Compound, Space group, Case, Theory, Remark, Result, experiment
Pt3S5Se, P3m1, -, HSE06+D3(BJ), -, calculated lowest direct band-gap energy E_dir 1.484 eV, -
BaSiS3, C2/m, -, GGA-PBEsol, -, heat of formation -1.38 eV per atom, -
ordered Sn1.5Ge1.5N4, R-3m, -, GGA-PBEsol, without LO-TO splitting, highest-frequency Γ mode without LO–TO splitting 791 cm⁻¹, -
C3GeSi4, P-43m, at a pressure of 3 GPa, r2SCAN meta-GGA, without LO-TO splitting, highest-frequency Γ mode without LO–TO splitting 677 cm⁻¹, -
ZnPb4S2Te3, R3m, -, SCAN+rVV10, -, effective mass of electrons 0.78 m₀, -
NaICl2, P63/mmc, -, r2SCAN meta-GGA, -, heat of formation -1.19 eV per atom, -
SrO2, Immm, +2% uniaxial strain along [100], r2SCAN meta-GGA, without LO-TO splitting, highest-frequency Γ mode without LO–TO splitting 876 cm⁻¹, "unstrained SrO2 (I4/mmm): highest zone-centre phonon = 865 cm⁻¹ (powder, Raman)"
AsB3P4Sb2, R3m, in the Al2B3P4As lattice, r2SCAN meta-GGA, -, density of states within about 0.2 eV of the Fermi energy 0.200 states/eV per atom, -
Ag2P2Zr, P-3m1, -, r2SCAN meta-GGA, -, density of states within about 0.2 eV of the Fermi energy 0.084 states/eV per atom, -
Au2GaMn, Fm-3m, -1.2% [110] uniaxial strain, r2SCAN meta-GGA, -, density of states within about 0.2 eV of the Fermi energy 0.360 states/eV per atom; avg. Fermi velocity v_F 9.345 10⁵ m/s; spin polarization near the Fermi level -21.84 %; maximum spin magnetic moment on a single atom 4.228 μ_B, -
NbGe2, I4/mmm, on the lattice of VGe2, HISS+SOC, -, wavenumber of the lowest-lying optical phonon at the Brillouin zone centre (negative if imaginary) 213.5 cm⁻¹, -
O6PbTa2, C2/m, -, rVV10, -, directionally averaged hole effective mass (harmonic mean) 0.726 m₀, -
Au2SiTe4Zn, I-4, -, B1WC, -, mean atomic volume 28.3 Å³/atom, -
Pd6SbY, P4/mmm, -, HSE06 hybrid DFT, -, heat of formation -0.80 eV per atom, -
IrVZr, Imma, -, r2SCAN meta-GGA, -, heat of formation -0.75 eV per atom, -
Ag2Al2SSe2Te, C2, +1% (001) biaxial strain, PBEsol+D3(BJ), -, calculated VBM–CBM gap 1.13 eV, -
CaCd2Sn2Sr, P3m1, -, PET-OMAD-S (machine-learned potential), -, mean atomic volume 26.7 Å³/atom, -
AlCuNbRu, F-43m, -, PET-OMAD-S (machine-learned potential), -, Voigt–Reuss–Hill shear modulus 30.52 GPa; Hill Young's modulus E_H 86.66 GPa; elastic tensor component C11 191.8 GPa; elastic tensor component C12 173.6 GPa; elastic tensor component C44 64.45 GPa; Hill-averaged Poisson ratio 0.420, -
Ti2Co3Al, P4/mmm, -, r2SCAN meta-GGA, -, mean atomic volume 12.7 Å³/atom, -
Se4Si3, Pbam, +1.6% [010] uniaxial strain, DFT-LDA, doubtful: it relaxed to a cell whose proportions differ from the given one's by over 8%, calculated VBM–CBM gap 0.00 eV, -
chalcopyrite AgGaSe2, -, -, HSE06 hybrid DFT, -, mean atomic volume 25.1 Å³/atom, volume = 24.42 Å³/atom (diffraction)
SeTeTi, P-3m1, -, BEEF-vdW, -, mean atomic volume 25.7 Å³/atom, -
Al2Cu2Ga, P-3m1, -, GGA-PBEsol, -, density of states within about 0.2 eV of the Fermi energy 0.298 states/eV per atom; Voigt–Reuss–Hill shear modulus 35.05 GPa; Hill Young's modulus E_H 95.00 GPa; elastic tensor component C11 166.8 GPa; elastic tensor component C12 99.72 GPa; elastic tensor component C13 58.22 GPa, -
B3 MgSe, -, -, MACE-MPA-0+D3(BJ) (machine-learned potential), -, mean atomic volume 26.1 Å³/atom, -